First-principles data

* tetragonal USb2 (uranium diantimonide) (P4/nmm, no. 129): LDA density of states within about 0.4 eV of the Fermi energy 2.221 states/eV per atom, maximum local spin moment 1.666 μB [experiment: ordered moment = 1.9 μB (for U, at a low temperature, by neutron diffraction, on a single crystal)]
* monoclinic CuPS3 (C2/m, no. 12), C2/m order with 43% unlike pairs: r2SCAN density of states within about 0.4 eV of the Fermi energy 0.330 states/eV per atom
* orthorhombic MnBa2Se4 (Fmmm, no. 69): PBEsol (remark: not the ground state) density of states within about 0.4 eV of the Fermi energy 0.611 states/eV per atom, maximum local spin moment 2.956 μB
* rhombohedral Ga6InSb5As2 (R3m, no. 160), +3% biaxial strain in the (0001) plane: SOGGA density of states within about 0.4 eV of the Fermi energy 0.078 states/eV per atom
* tetragonal Al3Y6O2 (I4/mmm, no. 139): r2SCAN density of states within about 0.4 eV of the Fermi energy 0.478 states/eV per atom, modulus of rigidity (Hill average) 31.72 GPa, VRH Young's modulus 82.59 GPa, elastic stiffness coefficient c11 116.0 GPa, elastic stiffness coefficient c12 57.31 GPa, elastic stiffness coefficient c13 45.56 GPa
* orthorhombic Rh2USi2 (Fmmm, no. 69), +2.25% biaxial strain in the (110) plane: PBEsol+SOC density of states within about 0.4 eV of the Fermi energy 1.346 states/eV per atom, maximum local spin moment 1.423 μB, maximum absolute m_orb over all atomic sites 2.229 μB [experiment: unstrained Rh2USi2 (ThCr2Si2 type, I4/mmm): ordered moment = 1.95 μB (for U)]
* orthorhombic Ni7PdPtCo3 (Fmmm, no. 69): r2SCAN density of states within about 0.4 eV of the Fermi energy 1.052 states/eV per atom, spin polarization near the Fermi level -73.30 %, maximum local spin moment 2.125 μB
* Zr2Fe8SiGe3 (Amm2), spins alternating (100) planes: HSE06 density of states within about 0.4 eV of the Fermi energy 0.386 states/eV per atom, maximum local spin moment 2.963 μB, energy relative to the ferromagnetically initialized state 82.40 meV per Fe atom
* orthorhombic Ru4Zr2NbGe2Si2 (Immm, no. 71): HISS density of states within about 0.4 eV of the Fermi energy 0.286 states/eV per atom
* orthorhombic CdZn4Lu6Si (Cmmm, no. 65), on the lattice of Sc6Zn4CdSi: r2SCAN density of states within about 0.4 eV of the Fermi energy 0.545 states/eV per atom, modulus of rigidity (Hill average) 53.58 GPa, VRH Young's modulus 139.3 GPa, ν_VRH 0.300, polycrystalline longitudinal sound velocity 4.191 km s⁻¹, aggregate shear-wave velocity VS 2.241 km s⁻¹
* Ba3Ag3Cd2InGe6 (F222): WC density of states within about 0.4 eV of the Fermi energy 0.274 states/eV per atom
* cubic GaHf4O8 (F-43m, no. 216), -1% biaxial strain in the (001) plane: HSE06 density of states within about 0.4 eV of the Fermi energy 0.199 states/eV per atom, ΔE vs. the undeformed cell 1.230 meV atom⁻¹, average in-plane stress (σxx + σyy)/2 (tensile > 0) -1.084 GPa
* hexagonal AlGa2N2P (P6_3mc, no. 186), -4.5% uniaxial strain along [1-100]: LDA density of states within about 0.4 eV of the Fermi energy 0.070 states/eV per atom
* trigonal Sn4Rh (P3_121, no. 152): HSE06 density of states within about 0.4 eV of the Fermi energy 0.244 states/eV per atom
* Ni4In3Sn3 (P2/c): N12 density of states within about 0.4 eV of the Fermi energy 0.406 states/eV per atom
* orthorhombic Mo2WTaSe8 (Imm2, no. 44): TM density of states within about 0.4 eV of the Fermi energy 0.271 states/eV per atom
* HfVSn2S8 (P3m1): LDA density of states within about 0.4 eV of the Fermi energy 0.257 states/eV per atom, spin polarization near the Fermi level 70.99 %, maximum local spin moment 1.094 μB
* orthorhombic Cr2B (dichromium boride) (Fddd, no. 70), +4.5% uniaxial strain along [100]: HSE06 density of states within about 0.4 eV of the Fermi energy 0.476 states/eV per atom, ΔE vs. the undeformed cell 26.39 meV atom⁻¹, uniaxial normal stress (compression negative) 20.25 GPa
* orthorhombic Ni4Ti3Ge4 (Immm, no. 71): rVV10 density of states within about 0.4 eV of the Fermi energy 0.619 states/eV per atom
* orthorhombic Co4CP (Fddd, no. 70): SG4 density of states within about 0.4 eV of the Fermi energy 0.869 states/eV per atom
* Ba5V5O14 (P-3m1), at 4 GPa: r2SCAN density of states within about 0.4 eV of the Fermi energy 0.264 states/eV per atom, spin polarization near the Fermi level 95.99 %, maximum local spin moment 1.974 μB
* triclinic Ti3HfCN2 (P1, no. 1), -1.6% uniaxial strain along [100]: r²SCAN+rVV10 density of states within about 0.4 eV of the Fermi energy 0.328 states/eV per atom
* NbMnPt4Al2 (P4/mmm), on the lattice of CrMnPt4Al2: PBEsol (remark: doubtful: the average over energy may be far from the value at the Fermi level itself, and can even change the other way) density of states within about 0.4 eV of the Fermi energy 0.834 states/eV per atom
* tetragonal Nb4O5 (P4_2/nmc, no. 137), -1.2% biaxial strain in the (100) plane: MS2 density of states within about 0.4 eV of the Fermi energy 0.281 states/eV per atom